Calculated properties

PET-OMat-S (machine-learned potential) predicts that NbFe2Ni8 (C2/m) has a cell volume per atom of 11.6 Å^3/atom.
DFT-r2SCAN predicts that Rh2Ni7 (Fmmm) has a compression modulus of 224 GPa.
DFT-PBEsol predicts that AuIn2 (Pnma) (+1.6% (100) biaxial strain) has a cell volume per atom of 22.1 Å^3/atom. In the lab, unstrained AuIn2 (Fm-3m) shows a volume of 22.91 Å³/atom (diffraction).
DFT-HSE06 predicts that CuGaTi2O6 (R3) (-3.6% (10-10) biaxial strain) has a calculated electronic band gap of 1.92 eV.
PET-MAD-S 1.6 (machine-learned potential) predicts that Y3PdIn5 (P-62m) (-0.75% [1-100] uniaxial strain) has a cell volume per atom of 24.1 Å^3/atom.
WC predicts that Al5InSb2As4 (P3m1) has a cell volume per atom of 25.8 Å^3/atom.
DFT-r2SCAN predicts that Ti7P3 (P63mc) has an E_f of -1.01 eV/atom.
r2SCAN+rVV10 gives NbVS2Se2 (P-3m1) a near-Fermi-level density of states (DOS, window half-width ≈ 0.2 eV) of 0.551 states/eV per atom, a spin polarization P close to the Fermi level of 39.47 %, a largest local magnetic moment (spin contribution) of 1.278 Bohr magnetons and a m_L (most magnetic element) of -0.024 Bohr magnetons.